Computed values

formula & symmetry & case & functional & remark & result & experiment \\
\hline
In$_{3}$O$_{6}$Sn & R3 & - & r²SCAN+rVV10 & - & shear modulus 58 GPa; modulus of elasticity 155 GPa & - \\
InNaSb$_{4}$Sn$_{2}$ & I$\bar{4}$ & - & DFT-r2SCAN & - & E$_{form}$ -0.09 eV per atom & - \\
AlO$_{8}$Te$_{2}$V & P2$_{1}$/c & - & r²SCAN+D4 & - & magnetic moment 0.00 μB per atom & - \\
SrTa2Si4O14 & Pc & - & DFT-HSE06 & - & calculated electronic band gap 5.77 eV & - \\
β-NaFeO2-type GeN$_{2}$Zn & - & - & DFT-r2SCAN & - & atomic volume 11.4 Å³/atom & volume 11.40 Å³/atom (diffraction) \\
B$_{14}$Ir$_{2}$W$_{5}$ & Pmmn & - & DFT-r2SCAN & - & mass per unit volume 12.21 g/cm³; E$_{hull}$ (compound itself excluded from the hull) 44 meV per atom; energy of cohesion 7.01 eV per atom; total DOS at the Fermi energy 0.20 per eV per atom & - \\
Br$_{5}$Ca$_{4}$Sb & Cmmm & - & r²SCAN+rVV10 & - & mass per unit volume 3.50 g/cm³; E$_{hull}$ (compound itself excluded from the hull) 33 meV per atom; energy of cohesion 3.92 eV per atom & - \\
In2GaAlP4 & I-42m & - & DFT-HSE06 & - & calculated smallest direct band-gap energy E$_{g}$,dir 2.18 eV; calculated energy gap including spin-orbit interaction 2.15 eV & Al0.25Ga0.25In0.5P (alloy, F-43m): band gap 2.25 eV (disordered alloy, at direct-indirect crossover composition) \\
HgZn3S4 & P-43m & (331) surface & r²SCAN+rVV10 & may be polar & surface energy 0.74 J/m² & - \\
BeNaP & P6$_{3}$/mmc & (0001) surface & r²SCAN+rVV10 & may be polar & surface energy 1.27 J/m² & - \\
Rh2O3(II)-type Fe$_{2}$O$_{3}$ & - & gap: HSE06, wavelength: 193, thickness: 500 & r²SCAN+U & - & calculated Kane energy at the minimum direct band gap 0.04 eV & - \\
O$_{8}$W$_{3}$Zn$_{2}$ & P6$_{3}$mc & temperature: 300 & r²SCAN+U & - & maximum directional κ$_{L}$ at 300 K from the r2SCAN+U phonon Boltzmann transport equation 14.24 W m⁻¹ K⁻¹; directionally averaged isotopically pure lattice thermal conductivity κ$_{lat}$ at 300 K from the Boltzmann transport equation with r²SCAN+U 11.96 W m⁻¹ K⁻¹; r2SCAN+U BTE 4ph share of heat-carrying phonon scattering at T = 300 K 3.8 %; phonon mean free path at 50% cumulative lattice thermal conductivity at 300 K (BTE, r2SCAN+U) 86.1 nm; lattice thermal conductivity along the a axis at 300 K from the Boltzmann transport equation with r2SCAN+U 14.24 W m⁻¹ K⁻¹; b-axis κ$_{L}$ at 300 K from the phonon BTE with r2SCAN+U 14.24 W m⁻¹ K⁻¹ & - \\